Calculated properties

crystal, symmetry, system, theory, computed electronic band gap [eV], observed
tetragonal LaNiO2, "P4/mmm, No. 123", -, HSE06+D3, 0.00, -
monoclinic Na2B8O13, "P2_1/c, No. 14", -, optB86b-vdW, 5.54, -
monoclinic Pb2VO2(SeO3)2Cl, "P2_1, No. 4", r2SCAN-optimized structure, LAK, 1.67, Pb2VO2(SeO3)2Cl (monoclinic): band gap = 2.41 eV
rock-salt SmTe, "Fm-3m, No. 225", 4f electrons treated as valence, PBE0, 1.06, band gap = 0.63 eV
galenobismutite (PbBi2S4), -, -, HSEsol, 1.44, -
orthorhombic PbCuAsS3, "Pmn2_1, No. 31", -, r²SCAN+D4, 1.06, band gap = 1.33 eV (295 K)
rhombohedral InF3, "R-3c, No. 167", r2SCAN-optimized structure, an optimally tuned hybrid with spin-orbit coupling, 9.29, band gap = 8.2 eV
ZnIn2Te4, I-4, -, HSE06+D3, 1.83, "band gap = 1.4 eV (roughly, a direct gap, at an unstated temperature, by optical absorption)"